Q: What does GW (G0W0@HSE06) give for Ga₂InAs₃ (I-4m2)?
A: The calculated band gap is 1.14 eV.

Q: What does r²SCAN give for CuAuSrGe₂ (I-4m2)?
A: The calculated band gap is 0.00 eV.

Task: estimate the MS1 result for InAg₂Ta (P4mm).
Answer: calculated band gap 0.00 eV

Q: What does LDA give for Cu2Sb-type MnAlGe (P4/nmm) (+1% biaxial strain in the (110) plane)?
A: The calculated band gap is 0.00 eV.
When unstrained MnAlGe (P4/nmm) is measured, the band gap is 0 eV (metallic, no gap).

Q: What does HSE give for In₆NP₅ (Pmm2)?
A: The calculated band gap is 0.40 eV.

Task: estimate the HISS result for Cu2Al2Te2SeS (P1).
Answer: calculated band gap 2.86 eV

Q: What does HISS give for Ti₃VC₄ (Cmmm)?
A: The calculated band gap is 0.00 eV.

Q: What does HSE give for Ag3Co4Si4 (I-43m)?
A: The calculated band gap is 0.00 eV.

Q: What does r²SCAN give for MAX-phase V₂CGe (at 3 GPa)?
A: The calculated band gap is 0.00 eV.
Experiment gives V2CGe (MAX phase, P63/mmc) at ambient pressure a band gap of 0 eV (a metal, no gap).

Q: What does HSE give for AlTaO4 (F-43m) (on the lattice of AlVO4)?
A: The calculated band gap is 6.58 eV.

Q: What does DD-RSH-CAM give for Ba₂NF (R-3m) (at 4 GPa)?
A: The calculated band gap is 2.41 eV.

Q: What does GGA-PBEsol give for Sn₂Ge₇Si₃ (P3m1) (+1.5% shear strain between [1-100] and [11-20])?
A: The calculated band gap is 0.00 eV.

Task: estimate the GGA-PBEsol result for SnRuNb₆ (Pm-3).
Answer: calculated band gap 0.00 eV

Q: What does evGW@r²SCAN give for K2Cd2OSe2 (C2/m) (-1.5% biaxial strain in the (010) plane)?
A: The calculated band gap is 2.97 eV.

Task: estimate the LDA result for HgMgO₂ (R-3m).
Answer: calculated band gap 1.87 eV

Task: estimate the HISS+SOC result for HfGeAs (P4/nmm).
Answer: calculated band gap 0.00 eV

Task: estimate the HSE result for KSrHgP (F-43m).
Answer: calculated band gap 1.33 eV

Task: estimate the r²SCAN0 result for titanium(IV) nitride (R-3m).
Answer: calculated band gap 1.48 eV
In experiments on Ti3N4 (phase not stated), the optical gap is 0.93 eV.

Q: What does HSE give for Cu3Y2AlO6 (C2/m)?
A: The calculated band gap is 3.61 eV.

Task: estimate the HSE result for Na2YBiTe4 (P2/m).
Answer: calculated band gap 1.91 eV

Task: estimate the evGW@r²SCAN result for Ga₂SrP₂ (P6₃/mmc).
Answer: calculated band gap 0.71 eV

Q: What does r²SCAN+SOC give for PdMo₄Si₅ (P4/mmm) (on the lattice of Ru4PdSi5)?
A: The calculated band gap is 0.00 eV.

Task: estimate the HSE result for NbTaHf₂C₄ (P2/m) (on the lattice of Ti2TaNbC4).
Answer: calculated band gap 0.00 eV

Task: estimate the HSE result for Zn₂Au₂LaMg (P-3m1).
Answer: calculated band gap 0.00 eV

Q: What does DD-r²SCANH give for PbCaAg₂Br₆ (R3)?
A: The calculated band gap is 4.76 eV.

Q: What does MS1 give for FeV₂NbTi₂ (C2/m)?
A: The calculated band gap is 0.00 eV.

Q: What does MN12-SX give for SrPbCu2P2 (P-3m1) (on the lattice of SrPbCu2As2)?
A: The calculated band gap is 0.00 eV.

Q: What does MGGAC give for hexagonal zinc sulfide (+4.5% shear strain between [0001] and [11-20])?
A: The calculated band gap is 3.33 eV.
Measurements on unstrained ZnS (2H, P63mc) find a band gap of 3.91 eV (2 K, gap at Gamma).

Q: What does r²SCAN+SOC give for diniobium carbide (P-3m1)?
A: The calculated band gap is 0.00 eV.
In experiments on NbC0.5 (alloy, orthorhombic), the band gap is 0 eV (a metal, no gap).

Q: What does GGA-PBEsol give for Zn₄SeS₃F₄ (P1)?
A: The calculated band gap is 1.87 eV.

Q: What does HISS give for CoGa2S4 (I-4)?
A: The calculated band gap is 3.58 eV.

Task: estimate the OFR2 result for CuAgBr2Cl2 (C2) (remark: not the ground state).
Answer: calculated band gap 0.00 eV